Computed values

Task: estimate the GGA-PBEsol result for InI (Cmcm) (at 3 GPa).
Answer: lattice parameter a 4.602 Å, lattice constant b 12.04 Å, lattice constant c 4.505 Å, mass density 6.432 g/cc, mean nearest-neighbor separation 3.136 Å and d_min(I–first shell) 3.136 Å
In the lab, InI (Cmcm) shows a = 4.763, b = 12.781, c = 4.909 Å (diffraction, on the paper's own axes). In the lab, InI (orthorhombic, Cmcm) at ambient pressure shows a density of 5.32 g/cm³ (298 K).

Task: estimate the GGA-PBEsol result for cubic BAs (+0.8% biaxial strain in the (111) plane).
Answer: lattice parameter a 4.791 Å, mass density 5.178 g/cc, mean nearest-neighbor separation 2.066 Å, d_min(As–first shell) 2.066 Å, longest As bond length in the first coordination shell 2.077 Å and (111) out-of-plane strain -0.186 %
As measured, unstrained BAs (F-43m) has a = 4.777 Å. As measured, unstrained BAs (zincblende, F-43m) has a density of 5.22 g/cm³ (300 K).